DFT results

When ordered W₀.₅Mo₀.₅O₃ [No. 51] is calculated with GGA-PBE (remark: doubtful: the gap is so narrow that the bands may be inverted), the effective mass of electrons is 0.23 m_e.
When NbN [Fm-3m] is calculated with AM05, the atomic volume is 10 Å³ per atom. Measurements on it find a volume of 10.50 Å³/atom (diffraction).
When CHf₂O₆ [No. 21] is calculated with GGA-PBEsol, the frequency of the lowest Γ-point optical mode (negative values denote imaginary frequencies) is -46.21 cm⁻¹, the mean electronic dielectric constant ε_∞ is 2.908 and the zero-frequency electronic refractive index (directional average) is 1.705.
When chalcopyrite zinc germanium arsenide [No. 122] is calculated with HSE06@PBE, the theoretical minimum direct energy gap is 0.917 eV. In experiments on it, the band gap is 1.15 eV.
When P2Se5 [Fdd2] (+2.4% biaxial strain in the (100) plane) is calculated with PET-OMAD-S (machine-learned potential), the atomic volume is 29 Å³ per atom. Experimentally, unstrained P2Se5 (P21/c) has a volume of 26.97 Å³/atom (295 K, diffraction).
When tetragonal strontium carbide is calculated with GGA-PBEsol, the atomic volume is 18 Å³ per atom. Experiment gives it a volume of 19.09 Å³/atom (diffraction).
When Zr3Sc5Si8 [C2] is calculated with GGA-PBE, the formation energy per atom is -0.9 eV/atom.
When AuAg₂I₃ [No. 164] is calculated with GGA-PBEsol, the mass density is 8.310 g/cc, the average distance from each atom to its closest neighbor is 2.974 Å, the a-axis length is 4.214 Å, the length of lattice vector c is 10.31 Å and the average distance from the I site to its 6 nearest neighbors is 2.978 Å.
When a nanosheet of indium(III) telluride (fixed Sb₂Te₃ cell) is calculated with SCAN (remark: doubtful), the harmonic mean of the directional hole effective masses is 0.256 m_e.
We ran PET-OMat-S (machine-learned potential) on ordered Cd₀.₈Hg₀.₂Se [No. 44] and found that its formation energy per atom is -0.5 eV/atom.
We ran PET-OMAD-S (machine-learned potential) on wurtzite Si₀.₅Ge₀.₅ (-2.4% strain applied along the [112̄0] axis) and found that its E(ε) − E(0) is 5.169 meV per atom and its uniaxial stress (tension positive) is -3.242 GPa.
When WC-type hafnium monosulfide is calculated with LDA, the mean density of states in a window of roughly ±0.2 eV centred on E_F is 0.076 states/eV per atom.